Simulation summary

PBEsol run on Zn3Au3Si2 (zinc gold silicide) (Pmmm), at a pressure of 8 GPa finished: cell length a = 3.924 Å, b = 3.955 Å, length of lattice vector c = 7.517 Å, calculated density = 12.00 g/cm3, mean nearest-neighbour distance = 2.706 Å
PBEsol run on SnSi3 (tin silicide) (R3m), -1.5% strain applied along the [0001] axis finished: cell length a = 4.046 Å, length of lattice vector c = 19.56 Å, calculated density = 3.646 g/cm3, mean nearest-neighbour distance = 2.400 Å, d_min(Si–first shell) = 2.325 Å, longest center-to-vertex distance in the Si coordination polyhedron = 2.573 Å
PBE run on Pb3SnSe4 (lead tin selenide) (P4/mmm), +1.6% strain applied along the [110] axis finished: cell length a = 4.396 Å, length of lattice vector c = 12.38 Å, calculated density = 7.331 g/cm3, mean nearest-neighbour distance = 3.068 Å, d_min(Sn–first shell) = 3.048 Å, longest center-to-vertex distance in the Sn coordination polyhedron = 3.134 Å
PBE run on chalcopyrite InCuS2 (I-42d), biaxially strained by -2% in the (001) plane finished: cell length a = 5.468 Å, length of lattice vector c = 11.53 Å, calculated density = 4.673 g/cm3, mean nearest-neighbour distance = 2.369 Å, d_min(Cu–first shell) = 2.324 Å, longest center-to-vertex distance in the Cu coordination polyhedron = 2.324 Å [experiment: unstrained InCuS2 (chalcopyrite, I-42d): a = 5.52, c = 11.06 Å, density 4.75 g/cm³]
r2SCAN run on La (Im-3m), at 4 GPa finished: cell length a = 4.069 Å, calculated density = 6.849 g/cm3, mean nearest-neighbour distance = 3.524 Å, d_min(La–first shell) = 3.524 Å, longest center-to-vertex distance in the La coordination polyhedron = 3.524 Å, relative volume change = -12.63 % [experiment: La (bcc, Im-3m) at ambient pressure: density 5.98 g/cm³ (high-temperature phase); La (γ, bcc, Im-3m) at ambient pressure: a = 4.26 Å (above 865 C)]
PBE run on Mg2CdZn3O6 (P3m1) finished: cell length a = 3.094 Å, length of lattice vector c = 15.26 Å, calculated density = 5.946 g/cm3, mean nearest-neighbour distance = 2.169 Å, d_min(Cd–first shell) = 2.353 Å, longest center-to-vertex distance in the Cd coordination polyhedron = 2.358 Å
PBEsol run on NbV2MoO6 (R3) (remark: doubtful) finished: cell length a = 4.838 Å, length of lattice vector c = 15.24 Å, calculated density = 6.237 g/cm3, mean nearest-neighbour distance = 2.005 Å
r2SCAN+D3(BJ) run on ZrSe3 (zirconium selenide) (P2_1/m), -1% strain applied along the [010] axis finished: cell length a = 5.434 Å, b = 3.721 Å, length of lattice vector c = 9.503 Å, calculated density = 5.719 g/cm3, mean nearest-neighbour distance = 2.537 Å, d_min(Se–first shell) = 2.347 Å [experiment: ZrSe3 (monoclinic quasi-1D ZrSe3, P21/m): a = 5.415, b = 3.753 Å (300 K, powder XRD, on the paper's own axes)]
PBEsol run on TiPdSi2 (titanium palladium silicide) (Pmn2_1), -1% strain applied along the [001] axis finished: cell length a = 3.919 Å, b = 5.749 Å, length of lattice vector c = 4.991 Å, calculated density = 6.216 g/cm3, mean nearest-neighbour distance = 2.515 Å, d_min(Si–first shell) = 2.491 Å
PBEsol run on TaHf4C2N3 (R-3m) finished: cell length a = 3.188 Å, length of lattice vector c = 38.94 Å, calculated density = 13.97 g/cm3, mean nearest-neighbour distance = 2.242 Å, d_min(N–first shell) = 2.241 Å, longest center-to-vertex distance in the N coordination polyhedron = 2.290 Å
r2SCAN run on Mg10TlIn (C2) finished: cell length a = 10.82 Å, b = 5.506 Å, length of lattice vector c = 9.508 Å, calculated density = 3.462 g/cm3, mean nearest-neighbour distance = 3.132 Å, β (conventional cell) = 107.9 degrees
PBE run on Hf2W2C3 (R-3m), +0.5% uniaxial strain along [0001] finished: cell length a = 3.163 Å, length of lattice vector c = 31.09 Å, calculated density = 14.07 g/cm3, mean nearest-neighbour distance = 2.197 Å, d_min(W–first shell) = 2.167 Å, longest center-to-vertex distance in the W coordination polyhedron = 2.261 Å
PBEsol run on CrMoN2 (chromium molybdenum nitride) (P6_3/mmc), biaxially strained by +1.2% in the (0001) plane finished: cell length a = 2.772 Å, length of lattice vector c = 10.79 Å, calculated density = 8.142 g/cm3, mean nearest-neighbour distance = 2.060 Å, d_min(N–first shell) = 2.025 Å, longest center-to-vertex distance in the N coordination polyhedron = 2.164 Å
PBE+U run on Cr2SrSi2O8 (P-3c1) finished: cell length a = 5.257 Å, length of lattice vector c = 16.37 Å
PBE run on Mn6Ni4Zn3 intermetallic (I-43m) finished: cell length a = 8.837 Å
PBEsol run on BaSrTi2O6 (barium strontium titanium oxide) (Pm), biaxially strained by +0.8% in the (100) plane finished: cell length a = 3.925 Å, b = 3.965 Å, length of lattice vector c = 7.963 Å, calculated density = 5.583 g/cm3, mean nearest-neighbour distance = 2.076 Å, d_min(Sr–first shell) = 2.674 Å
PBE run on Ba2YNbO6 (barium yttrium niobium oxide) (Fm-3m) finished: cell length a = 8.516 Å, calculated density = 5.942 g/cm3, mean nearest-neighbour distance = 2.234 Å [experiment: a = 8.441 Å (X-ray powder diffraction), density 6.11 g/cm³]
PBEsol run on V2FeAu intermetallic (P4/mmm), at a pressure of 4 GPa finished: cell length a = 3.110 Å, length of lattice vector c = 5.426 Å, calculated density = 11.22 g/cm3, mean nearest-neighbour distance = 2.429 Å, d_min(Fe–first shell) = 2.474 Å, longest center-to-vertex distance in the Fe coordination polyhedron = 2.713 Å
PBE run on Ge3NiP3 (P2_1) finished: cell length a = 6.209 Å, b = 5.990 Å, length of lattice vector c = 13.30 Å, β (conventional cell) = 90.20 degrees
r2SCAN run on Pt3PdGe4 (platinum palladium germanide) (Pm) finished: cell length a = 5.762 Å, b = 3.686 Å, length of lattice vector c = 6.167 Å, calculated density = 12.45 g/cm3, mean nearest-neighbour distance = 2.487 Å, β (conventional cell) = 90.09 degrees
PBE+D3(BJ) run on BiSb3Te6 (R3m), +2.4% strain applied along the [1-100] axis finished: cell length a = 4.374 Å, length of lattice vector c = 59.27 Å, calculated density = 6.902 g/cm3, mean nearest-neighbour distance = 3.053 Å, d_min(Bi–first shell) = 3.063 Å, longest center-to-vertex distance in the Bi coordination polyhedron = 3.241 Å
r2SCAN run on SnGeSi (Imm2), +3% strain applied along the [100] axis finished: cell length a = 4.255 Å, b = 4.160 Å, length of lattice vector c = 17.61 Å, calculated density = 4.677 g/cm3, mean nearest-neighbour distance = 2.518 Å, d_min(Ge–first shell) = 2.466 Å
PBEsol run on cubic perovskite CaCsF3 finished: cell length a = 4.496 Å, calculated density = 4.201 g/cm3, mean nearest-neighbour distance = 2.434 Å [experiment: a = 4.522 Å (perovskite)]
PBE run on CsScMo2O8 (cesium scandium molybdenum oxide) (P-3m1), +0.5% strain applied along the [1-100] axis finished: cell length a = 5.900 Å, length of lattice vector c = 8.383 Å, calculated density = 3.282 g/cm3, mean nearest-neighbour distance = 1.932 Å, d_min(Sc–first shell) = 2.104 Å, longest center-to-vertex distance in the Sc coordination polyhedron = 2.108 Å
r2SCAN run on HfTiN (hafnium titanium nitride) (Cmmm), -1% strain applied along the [100] axis finished: cell length a = 6.951 Å, b = 7.515 Å, length of lattice vector c = 3.147 Å, calculated density = 9.712 g/cm3, mean nearest-neighbour distance = 2.125 Å, d_min(N–first shell) = 2.092 Å
PBE run on ScFe5 (P6/mmm), at 4 GPa finished: cell length a = 4.782 Å, length of lattice vector c = 3.920 Å, calculated density = 6.935 g/cm3, mean nearest-neighbour distance = 2.455 Å, d_min(Fe–first shell) = 2.391 Å, longest center-to-vertex distance in the Fe coordination polyhedron = 2.397 Å
PBE+U run on CoNaGeO4 (P6_222) finished: cell length a = 6.015 Å, length of lattice vector c = 10.38 Å
PBEsol run on TaOTe (Pmn2_1), at a pressure of 7.5 GPa finished: cell length a = 3.504 Å, b = 5.185 Å, length of lattice vector c = 5.518 Å, calculated density = 10.75 g/cm3, mean nearest-neighbour distance = 2.264 Å, d_min(O–first shell) = 2.025 Å
PBEsol run on Al3Ga3N5P (Cm), biaxially strained by -1.5% in the (001) plane finished: cell length a = 11.95 Å, b = 3.206 Å, length of lattice vector c = 7.803 Å, calculated density = 4.498 g/cm3, mean nearest-neighbour distance = 1.936 Å, d_min(Al–first shell) = 1.852 Å
PBE run on cubic ZrO2 (Fm-3m) finished: cell length a = 5.102 Å, calculated density = 6.163 g/cm3, mean nearest-neighbour distance = 2.209 Å, d_min(Zr–first shell) = 2.209 Å, longest center-to-vertex distance in the Zr coordination polyhedron = 2.209 Å [experiment: a = 5.08 Å (fluorite), density 5.89 g/cm³ (cubic, single crystal)]
PBE run on In2SbAs (P-4m2) finished: cell length a = 4.540 Å, length of lattice vector c = 6.407 Å, calculated density = 5.361 g/cm3, mean nearest-neighbour distance = 2.749 Å, d_min(Sb–first shell) = 2.840 Å, longest center-to-vertex distance in the Sb coordination polyhedron = 2.840 Å
PBE run on Ta2O5 (Cmmm), -2% biaxial strain in the (100) plane finished: cell length a = 3.925 Å, b = 12.88 Å, length of lattice vector c = 3.813 Å, calculated density = 7.611 g/cm3, mean nearest-neighbour distance = 1.935 Å, d_min(O–first shell) = 1.901 Å [experiment: unstrained Ta2O5 (phase not stated): density 8.2 g/cm³ (given as specific gravity)]